DFT results

Q: What does HSE06 hybrid DFT give for NaYS$_2$ [R$\bar{3}$m]?
A: The calculated energy band gap is 3.27 eV.
Experiment gives NaYS2 (R-3m) a band gap of 4.01 eV (doped, band edge in photoluminescence excitation).

Q: What does r2SCAN0 give for Ca$_4$N$_2$ClI [P$\bar{6}$m2] (-3% uniaxial strain parallel to [11$\bar{2}$0])?
A: The calculated energy band gap is 4.25 eV.

Q: What does r2SCAN meta-GGA give for Ir5Al4Ge [P4/mmm] (-1% uniaxial strain along [110])?
A: The calculated energy band gap is 0.00 eV.

Q: What does DFT (PBEsol) give for TiCo2Ge [Fm-3m] (+1% biaxial strain in the (110) plane)?
A: The calculated energy band gap is 0.00 eV.

Task: estimate the HSEsol result for Zn$_3$S$_2$Te [P3m1].
Answer: calculated energy band gap 1.14 eV

Q: What does TASK give for thortveitite-type In$_2$Si$_2$O$_7$ (-2.4% uniaxial strain parallel to [010])?
A: The calculated energy band gap is 4.98 eV.

Q: What does HSE06 hybrid DFT give for In2Al4AsSb5 [P3m1] (on the lattice of Ga2Al4AsSb5)?
A: The calculated energy band gap is 0.58 eV.

Q: What does HSE12 give for Ba2LaBiO6 [C2/m] (-4.5% uniaxial strain along [010])?
A: The calculated energy band gap is 4.21 eV.
When unstrained Ba2LaBiO6 (monoclinic double perovskite, C2/m) is measured, the optical gap is 1.77 eV (powder, diffuse reflectance).

Q: What does HSEsol give for Zr$_6$Nb [R$\bar{3}$]?
A: The calculated energy band gap is 0.00 eV.

Q: What does HSE06 hybrid DFT give for CsRbCd2Sb2 [P4mm]?
A: The calculated energy band gap is 0.00 eV.

Q: What does TM give for TaRu5 [Amm2]?
A: The calculated energy band gap is 0.00 eV.

Task: estimate the r2SCAN+D3(BJ)-ATM result for VTiSiC$_3$ [P3m1].
Answer: calculated energy band gap 0.00 eV

Task: estimate the r2SCAN meta-GGA result for Al$_5$N$_2$P$_2$As [R3m] (-2% uniaxial strain parallel to [1$\bar{1}$00]).
Answer: calculated energy band gap 0.00 eV

Q: What does HSE06 hybrid DFT give for AuAg$_2$In [I$\bar{4}$m2]?
A: The calculated energy band gap is 0.00 eV.

Task: estimate the GAM result for ZrPd$_2$Mg [P6$_3$/mmc].
Answer: calculated energy band gap 0.00 eV

Q: What does HSE06 hybrid DFT give for Ga2Al3P5 [R3m] (at 2 GPa)?
A: The calculated energy band gap is 2.15 eV.

Q: What does AM05 give for AgCoPd$_2$As$_2$ [P$\bar{4}$m2] (fixed RhCoPd$_2$As$_2$ cell)?
A: The calculated energy band gap is 0.00 eV.

Task: estimate the HSE12s+SOC result for LaCu$_3$Al$_2$ [P6/mmm].
Answer: calculated energy band gap 0.00 eV

Q: What does DD-r2SCANH give for SnO [Pmn2$_1$]?
A: The calculated energy band gap is 2.40 eV.
Measurements on SnO (P4/nmm) find a band gap of 0.7 eV (indirect, optical absorption).

Task: estimate the r2SCAN+D3(BJ) result for SiSSe [Ima2] (+1% (010) biaxial strain).
Answer: calculated energy band gap 2.59 eV

Q: What does evGW@r2SCAN give for ZnCN2 [C2/m]?
A: The calculated energy band gap is 4.57 eV.
In experiments on ZnCN2 (I-42d), the band gap is 4.32 eV (indirect gap).

Q: What does r2SCAN+D3(BJ) give for Ru$_2$Ga$_3$ [I4/mmm] (fixed Ru$_2$Al$_3$ cell)?
A: The calculated energy band gap is 0.00 eV.

Q: What does TASK give for AgHg$_2$BS$_4$ [I$\bar{4}$] (fixed AgHg$_2$BSe$_4$ cell)?
A: The calculated energy band gap is 0.57 eV.

Q: What does DFT (PBEsol) give for ZnMoN$_2$ [P6$_3$/mmc] (-0.5% (0001) biaxial strain)?
A: The calculated energy band gap is 0.24 eV.

Task: estimate the HSE06 hybrid DFT result for 1T-PdSe$_2$ (-1% uniaxial strain parallel to [0001]).
Answer: calculated energy band gap 0.00 eV
Measurements on unstrained PdSe2 (distorted pyrite-type orthorhombic, Pbca) find a band gap of 0.4 eV.

Task: estimate the r2SCAN meta-GGA result for MgHgS2 [P3m1].
Answer: calculated energy band gap 0.94 eV

Task: estimate the HSE12 result for AuBiTe$_2$ [R$\bar{3}$m] (fixed InBiTe$_2$ cell).
Answer: calculated energy band gap 0.00 eV

Q: What does HSE06 hybrid DFT give for Ag$_2$In$_2$SeTe$_3$ [C2]?
A: The calculated energy band gap is 0.96 eV.

Task: estimate the r2SCANh result for double perovskite Sr2AlTaO6 [Fm-3m] (+3% biaxial strain in the (110) plane, other dimensions held).
Answer: calculated energy band gap 4.79 eV

Task: estimate the DFT-LDA result for Ga$_4$NAs$_3$ [Amm2] (fixed Al$_4$NAs$_3$ cell).
Answer: calculated energy band gap 0.00 eV

Task: estimate the rVV10 result for BSeCl [Amm2] (uniaxially strained by +2% along [010], zero transverse strain).
Answer: calculated energy band gap 1.83 eV

Q: What does r2SCAN meta-GGA give for WVGe$_2$Si$_2$ [Amm2]?
A: The calculated energy band gap is 0.00 eV.